Calculated properties

r2SCAN predicts that Y3InO in Pm-3m has a mass density of 6.08 g/cm3, an energy relative to competing phases of 14 meV atom⁻¹, a cohesive energy E_c of 5.09 eV per atom and an electronic DOS g(E_F) of 0.58 per eV per atom. PBEsol predicts that Sc2Mg in I4/mmm has a magnetic moment of 0.31 Bohr magnetons per atom. PBEsol predicts that PdAgPb4 in I422 has an ω_ln of 6.3 meV, a λ_L (clean limit) of 44 nm, a ξ_clean of 493 nm, a superconducting gap variation over the Fermi surface of 28 % and a λ_ep⟨(ħω)²⟩ of 37 meV². HSE06 gives potassium tetracyanopalladate in P2_1/c an ε_∞ of 2.24, a min. optical phonon freq. (Γ point) of 25 cm-1 and a maximum zone-center phonon frequency with LO-TO splitting of 2263 cm-1. r2SCAN gives Sc2ZrC2 in R-3m a mass density of 4.19 g/cm3, an energy relative to competing phases of 8 meV atom⁻¹, a cohesive energy E_c of 6.54 eV per atom and an electronic DOS g(E_F) of 0.41 per eV per atom. phonons alone in r2SCAN, at 300 K predicts that BaZnSn3 in I4mm has a r2SCAN electron mean free path at room temperature of 7.7 nm. When MgS (Fm-3m) is measured, the volume is 17.61 Å³/atom (diffraction). r2SCAN gives magnesium monosulfide in F-43m a mean atomic volume of 22.6 Å3/atom. scattering in proportion to the density of states in r2SCAN with spin-orbit coupling gives LiTb3SnTe3 in Pm-3m (temperature: 300, doping: 20) a Seebeck coefficient α with DOS-proportional scattering at an n-type carrier density of 10²⁰ cm⁻³ and 300 K of -18 uV/K and a p-type Seebeck coefficient S (10²⁰ cm⁻³, 300 K, DOS-proportional scattering) of -25 uV/K. r2SCAN predicts that Li4NpO5 in I4/m has a magnetic moment of 0.00 Bohr magnetons per atom. perturbation theory for the dielectric response (r2SCAN) predicts that Pd2TiTe2 in I-42d has a high-frequency dielectric constant ε_∞ used in the polaron model of 18.71. r2SCAN gives Li3CuTiSe4 in P-42m (temperature: 600, doping: 21) an electron conductivity effective mass at n = 10²¹ cm⁻³ and 600 K of 2.27 m0, a complexity factor N_v*K* for n-type doping of 10²¹ carriers/cm³ at 600 K of 1.1, an n-type PF_max (best axis, 600 K, τ = 10 fs) of 22.8 μW/(cm K²), a conductivity mass for p-type doping of 10²¹ cm⁻³ at 600 K of 2.19 m0, a Fermi surface complexity factor at a hole concentration of 10²¹ cm⁻³ and 600 K of 1.3 and a doping-optimized p-type power factor along the most favorable axis at 600 K for a 10 fs scattering time of 32.0 μW/(cm K²). r2SCAN gives NaCl-type yttrium monoselenide a width of the transparency window above the lowest plasmon of 0.00 eV, a bandwidth of hyperbolic dispersion of 0.00 eV, a chroma of 46, a CIELAB lightness of 82, an a* (redness/greenness) of 3 and a color coordinate b* of 46. optB86b-vdW gives AuGeAs in C2 a mean atomic volume of 21.8 Å3/atom. r2SCAN predicts that PbTaS2 in P63/mmc has a solar-weighted absorptance of a planar surface of 51 %, a localised surface plasmon Q factor (−ε_1/ε_2) for 633 nm light of 0.00, a reflectivity R(λ = 633 nm) of 37 % and a daylight transmittance at a film thickness of 10 nm of 44 %. r2SCAN gives 2H-LiTaSe2 in P6_3/mmc a mass density of 7.97 g/cm3 and a cohesive energy E_c of 4.80 eV per atom. r2SCAN+rVV10 predicts that CsBa2SnS4Cl in I4/mcm has a frequency of the highest optical mode at q = 0 neglecting LO–TO splitting of 384 cm-1, a position of the strongest Raman peak between 120 and 400 cm⁻¹ of 374 cm-1, a Raman efficiency of the most intense line between 120 and 400 cm⁻¹ of 728.7 10⁻⁹ per cm and steradian, a differential Raman cross-section per unit volume summed over all non-LO lines between 120 and 400 cm⁻¹ of 1238.3 10⁻⁹ per cm and steradian and a fraction of the full spectrum's integrated Raman intensity due to the strongest line from 120 to 400 cm⁻¹ of 51 %.